Simulation summary

With r²SCAN+rVV10, we obtain for rhombohedral GaAl3P3As [#160] (remark: doubtful: it includes the strain energy of another functional's geometry) a formation energy of -0.63 eV/atom.

Calculations on the (10-10) facet of trigonal Rb2SnF6 [#164] (16.1 Å slab) with HSE06@PBE yield an electron affinity of 1.71 eV.

Calculations on a sheet of monoclinic PbSnS2 [#11] (2L) with rev-vdW-DF2 yield a mean distance to the nearest neighbour of 2.661 Å, a height between the outermost atoms of 8.599 Å and a mean spacing of the layers of 5.657 Å.

Calculations on monoclinic MgZn5O6 [#8] with PBE yield a lattice constant a of 11.99 Å, a lattice constant b of 3.294 Å and a lattice constant c of 7.761 Å.

Calculations on CrN [P-6m2] with PBEsol yield a density of states within about 0.2 eV of the Fermi level of 0.663 states/eV per atom and a mean Fermi velocity of 3.472 10⁵ m/s.

With HSE06, we obtain for a Cl(Se) center in trigonal CuFeOSe [#156] (Cl doping level: 25%) (remark: not the ground state) a net spin moment of the cell of 17.21 μB and a largest spin moment on one atom of 3.789 μB.

With HSE06@PBE, we obtain for the (111) facet of vacancy-ordered double perovskite Cs2SnCl6 (17.9 Å slab) a theoretical band gap of 4.14 eV. Measurements on bulk Cs2SnCl6 (Fm-3m) find an optical gap of 4.53 eV (powder, diffuse reflectance).

With PBE, we obtain for the (0001) facet of hexagonal Sr3CrN3 [#176] (5.3 Å slab) (remark: doubtful) a mean distance to the nearest neighbour of 2.089 Å, a distance between the film's outermost nuclei of 2.588 Å and a shortest distance between two atoms of 1.729 Å.

With PBE, we obtain for a V(Sc)^0 center (site 2 of 2) in rhombohedral GaSc3O6 [#148] (40-atom supercell) a net spin moment of the cell of 3 μB and a largest spin moment on one atom of 0.519 μB.

Calculations on the (111) facet of CaF2-type CoSi2 (18.4 Å slab) with revPBE yield a work function of 4.95 eV. When CoSi2 (Fm-3m) is measured, the work function is 4.4 eV.

With RPBE, we obtain for I substituting for S in a sheet of TaS2 (1 in 24) a density of states within about 0.4 eV of the Fermi level of 0.529 states/eV per atom.

With PBE+D3(BJ), we obtain for a sheet of rhombohedral BiSbSeTe2 [#160] (2L) (remark: doubtful) an electron affinity of 4.15 eV.

Calculations on an Al(Cr) center in K2NiF4-type Sr2CrO4 (1/5 substitution) with PBEsol yield a lattice constant a of 3.750 Å, a lattice constant c of 12.49 Å, a mean distance from the doped site to its 6 nearest neighbours of 1.917 Å and a change in volume per atom of -0.280 %.

Calculations on F substituting for O (site 3 of 5) in In2GeSiO7 [Cm] (1 in 21) with PBEsol yield a lattice constant a of 6.649 Å, a lattice constant b of 8.863 Å, a lattice constant c of 4.897 Å, a mean distance from the doped site to its 2 nearest neighbours of 1.993 Å and a change in volume per atom of 2.730 %.

With HSE06@PBE, we obtain for orthorhombic SnGeO4 [#65] a theoretical smallest direct gap of 2.765 eV.

Calculations on the (11-20) facet of trigonal BAlN2 [#156] (4.3 Å slab) with MS2 (remark: doubtful: it includes the strain energy of another functional's geometry) yield a surface energy of 1.60 J/m2.